Calculated properties

Q: What does PET-OMAD-S (machine-learned potential) give for P2TeO8 (space group Pnnm) (+4.5% (001) biaxial strain, out-of-plane dimension fixed)?
A: The strain energy E_s is 11.54 meV/atom and the mean in-plane normal stress in the tension-positive convention is 3.295 GPa.

Q: What does PET-OMat-S+D3(BJ) (machine-learned potential) give for Mo4S4SeTe3 (space group Pm) (+1% biaxial strain in the (001) plane)?
A: The V/N is 21.0 Å^3/atom.

Task: estimate the GGA-PBE result for ordered MgSe0.4Te0.6 (space group C2/m) (under +1.12% shear between [100] and [010]).
Answer: strain energy E_s 0.314 meV/atom and tangential stress 0.369 GPa

Q: What does r2SCAN+D3(BJ)-ATM give for zinc-blende boron phosphide (+2.25% (001) biaxial strain, out-of-plane dimension fixed) (remark: without LO-TO splitting)?
A: The highest-frequency Γ mode without LO–TO splitting is 792 cm-1.
Experimentally, unstrained BP (zinc blende, F-43m) has a highest zone-centre phonon of 794 cm⁻¹ (300 K, Raman scattering).

Task: estimate the r2SCAN meta-GGA result for Cu3Ba2O4Cl2 (space group I4/mmm) (under +1.5% shear between [001] and [100]).
Answer: N(E) within ~0.4 eV of E_F 0.295 states/eV per atom, strain energy E_s 0.203 meV/atom and tangential stress 0.223 GPa

Task: estimate the PET-MAD-S 1.6 (machine-learned potential) result for L21 Zn2CuAu.
Answer: V/N 14.1 Å^3/atom
Experimentally, Zn2CuAu (Fm-3m) has a volume of 14.26 Å³/atom (diffraction).

Task: estimate the r2SCAN meta-GGA result for ordered In0.75Ga0.25Te (space group I422).
Answer: V/N 32.2 Å^3/atom

Task: estimate the GGA-PBEsol result for SnGa8GeO16 (space group P-1) (-1% biaxial strain parallel to (010)).
Answer: V/N 11.2 Å^3/atom

Task: estimate the MACE-MPA-0+D3(BJ) (machine-learned potential) result for Nb2LiKO6 (space group R3).
Answer: heat of formation -2.61 eV/atom

Task: estimate the SCAN result for AgCrSSe (space group R3m) (at 1.5 GPa).
Answer: magnetization M 0.75 μ_B/atom

Task: estimate the r2SCAN meta-GGA result for zinc-blende cadmium sulphide (+0.75% uniaxial strain parallel to [111]).
Answer: calculated energy gap 1.32 eV
Experimentally, unstrained CdS (cubic, F-43m) has a band gap of 2.5 eV (298 K).

Task: estimate the GGA-PBE result for MoWNbC3 (space group P-6m2) (P-6m2 site ordering, fraction of unlike pairs = 14%).
Answer: N(E) within ~0.4 eV of E_F 0.395 states/eV per atom and energy relative to the P3m1 ordering 2.837 meV/atom

Q: What does PET-OMat-S (machine-learned potential) give for δ′-niobium mononitride (starting from the NiAs-type structure)?
A: The bulk modulus B is 299 GPa.
Experiment gives NbN (hexagonal epsilon-NbN, P63/mmc) a bulk modulus of 373.3 GPa (ceramic, 300 K, ultrasonic interferometry).

Task: estimate the GGA-PBEsol result for ordered Cd0.5Zn0.5O (space group R-3m) (remark: doubtful: it includes the strain energy of another functional's geometry).
Answer: heat of formation -1.16 eV/atom

Q: What does GGA-PBEsol give for OsRuB4 (space group Pmm2) (-1% biaxial strain in the (001) plane)?
A: The a-axis lattice constant is 2.828 Å, the unit-cell edge length b is 4.602 Å, the cell parameter along the c axis is 4.057 Å, the crystal density is 10.52 g/cm³, the average distance from each atom to its closest neighbor is 1.916 Å and the distance from ruthenium to the closest atom in its first coordination shell is 2.162 Å.

Q: What does HSE06@PBE give for ordered CdSe0.5S0.5 (space group Pmn2_1)?
A: The calculated energy gap is 1.45 eV.